Simulation summary

With GGA-PBEsol, we obtain for Ag3NbS2SeTe [Cm] (under biaxial strain of -2% in the (001) plane) a static relative permittivity of 6.9. Calculations on Br2ISc [C2/m] (P = 2 GPa) with HSE06+D3(BJ) yield a computed smallest direct gap of 2.793 eV. Calculations on MgPbS3Sn [Imm2] with mBEEF yield an effective mass of electrons of 0.30 m_0. Calculations on C2Ge3La2SiW4 [I4mm] (uniaxially strained by +0.8% along [110]) with r²SCAN yield an a-axis lattice constant of 6.021 angstrom, a c-axis lattice parameter of 11.19 angstrom, a density ρ of 10.50 g cm⁻³, an average nearest-neighbor distance ⟨d_NN⟩ of 2.355 angstrom, a minimum first-shell distance around Si of 2.500 angstrom and a longest Si–X distance (X = first-shell neighbor) of 2.585 angstrom. With HSE, we obtain for Cu2GeSe2Te [Imm2] an E_f of -0.31 eV atom⁻¹. With CHGNet 0.3.0 (machine-learned potential), we obtain for ordered Sn0.125Si0.375Ge0.5 [P3m1] (remark: without LO-TO splitting) a maximum zone-center phonon frequency (no LO-TO splitting) of 297 cm^-1. Calculations on F6KNaTi [P312] (under biaxial strain of +1% in the (10-10) plane) with r²SCAN yield an atomic volume of 16.6 Å3/atom. Calculations on NbNi4 [I4/m] with PET-OMat-S (machine-learned potential) yield a Hill shear modulus of 68.67 GPa, a VRH Young's modulus of 184.8 GPa, a C11 of 276.1 GPa, a C12 of 146.8 GPa, a C13 of 173.7 GPa and a C33 of 259.1 GPa. With HSE, we obtain for rutile O2Sn (under biaxial strain of +1.2% in the (110) plane) a computed band gap of 2.60 eV. Measurements on O2Sn (P42/mnm) find a band gap of 3.6 eV (n-type). Calculations on Ag2CsI3 [Immm] with DFT-LDA yield an E_f of -0.89 eV atom⁻¹. Calculations on MgSrRh4 [F-43m] with TM yield a mean density of states in a window of roughly ±0.2 eV centred on E_F of 1.086 states/eV per atom. Calculations on CN2OZr4 [P2/m] with GGA-PBEsol (remark: without LO-TO splitting) yield a maximum zone-center phonon frequency (no LO-TO splitting) of 611 cm^-1. With HSE, we obtain for Cu3S4Sr [Cmmm] a mean density of states in a window of roughly ±0.4 eV centred on E_F of 0.220 states/eV per atom. With HSE, we obtain for Pt5V3 [Amm2] an E_f of -0.55 eV atom⁻¹. Calculations on MgS2Te2Zn3 [Amm2] with PBEsol+D3(BJ) yield a softest optical mode frequency at q = 0 (negative if unstable) of 33.48 cm^-1. Calculations on Ir3RuSc4 [Im-3m] with GGA-PBEsol yield an E_f of -0.92 eV atom⁻¹. Calculations on Mg2Si [Fm-3m] with DFT-LDA yield an atomic volume of 20.8 Å3/atom. In the lab, Mg2Si (Fm-3m) shows a volume of 21.22 Å³/atom (diffraction). Calculations on InAl2BN4 [P-42m] (at 5 GPa) with SCAN yield an atomic volume of 10.0 Å3/atom. With r²SCAN, we obtain for InMgPt [F-43m] a bulk elastic modulus of 94 GPa. Calculations on KNaTl2O2 [Cm] with GGA-PBEsol (remark: without LO-TO splitting) yield a maximum zone-center phonon frequency (no LO-TO splitting) of 349 cm^-1. With PET-OMat-S (machine-learned potential), we obtain for Cd3MgSeTe3 [Amm2] a Hill shear modulus of 12.73 GPa, a VRH Young's modulus of 34.15 GPa, a highest zone-center phonon frequency of the computed cell of 253.6 cm^-1, a Poisson's ratio from the Hill-averaged bulk and shear moduli of 0.341, an isotropic aggregate V_P of 3.250 km/s and a polycrystalline transverse sound velocity of 1.597 km/s. Calculations on hexagonal MnCoGe [P63/mmc] with vdW-DF-cx yield an atomic volume of 11.8 Å3/atom. With GGA-PBEsol, we obtain for BaLi2O4Sn [I-42m] a bulk elastic modulus of 74 GPa. With HSE, we obtain for BeCdS2SeZn [P21] an atomic volume of 20.3 Å3/atom.